Computed values

r²SCAN run on MoFr2OCl5(100) in I4mm, 7.3 Å thin film finished: net magnetization = 0.11 Bohr magnetons per atom
r2SCAN+SOC run on Al2AgMn(110) in P4/mmm, 3.9 Å thin film finished: net magnetization = 0.89 Bohr magnetons per atom
PBEsol run on MnNiCo6B4 in Amm2 finished: net magnetization = 0.52 Bohr magnetons per atom
HSE06 run on SnAuRuEr in I-4m2 finished: net magnetization = 0.78 Bohr magnetons per atom
r²SCAN run on RuCoNiCu2Al5 in Amm2 finished: net magnetization = 0.05 Bohr magnetons per atom
r²SCAN run on Ga4Ir2Mn in C2/m finished: net magnetization = 0.49 Bohr magnetons per atom
PBEsol+SOC run on Co2Pt, (001) film, about 11 Å thick, with Rh for the outermost Co finished: net magnetization = 1.09 Bohr magnetons per atom
HISS run on CuCo(10-11) in R-3m, 4.3 Å thin film finished: net magnetization = 0.97 Bohr magnetons per atom
r²SCAN run on FeRbS2(001) in C2/c, 9.5 Å thin film finished: net magnetization = 0.62 Bohr magnetons per atom
PBEsol run on AgCuCo6 in Pmm2 finished: net magnetization = 1.26 Bohr magnetons per atom
PBEsol run on AgGdSi(10-10) in P-62m, 12.1 Å thin film finished: net magnetization = 2.35 Bohr magnetons per atom
MS-PBEl run on Mn2NbZr(110) in Fm-3m, 4.4 Å thin film finished: net magnetization = 0.96 Bohr magnetons per atom
HISS run on Co2Ag in P-3m1 finished: net magnetization = 1.38 Bohr magnetons per atom
PBEsol run on Co8Ir in I4/mmm finished: net magnetization = 1.47 Bohr magnetons per atom
r2SCAN+rVV10 run on Ba2SrFeSn2O9 in P3m1 finished: net magnetization = 0.27 Bohr magnetons per atom
r²SCAN run on Pd3Ni4 in R3m finished: net magnetization = 0.61 Bohr magnetons per atom
r²SCAN run on FeMgF4(001) in C2/c, 5.3 Å thin film finished: net magnetization = 0.67 Bohr magnetons per atom
TASK run on ZrGd2O5 in Cmcm finished: net magnetization = 1.75 Bohr magnetons per atom
vdW-DF run on Sc2Fe2CSn2 in C2/m finished: net magnetization = 0.65 Bohr magnetons per atom
r²SCAN run on SnV2ZrSe8 in C2 finished: net magnetization = 0.18 Bohr magnetons per atom
HSE06 run on BiMnO4 in I4_1/amd finished: net magnetization = 0.33 Bohr magnetons per atom
HSE12 run on Ni5Co(110) in P4/mmm, 3.5 Å thin film (remark: doubtful: the run may have ended in a false, metastable or unconverged electronic or spin state) finished: net magnetization = 1.17 Bohr magnetons per atom
r2SCAN+SOC run on MoBr4 in C2/m finished: net magnetization = 0.20 Bohr magnetons per atom
MS2 run on cubic perovskite SrFeO3 in Pm-3m finished: net magnetization = 0.70 Bohr magnetons per atom; vs experiment: saturation moment per atom 0.7 μB (in a saturating field, 4 K, pulsed-field magnetization along [111])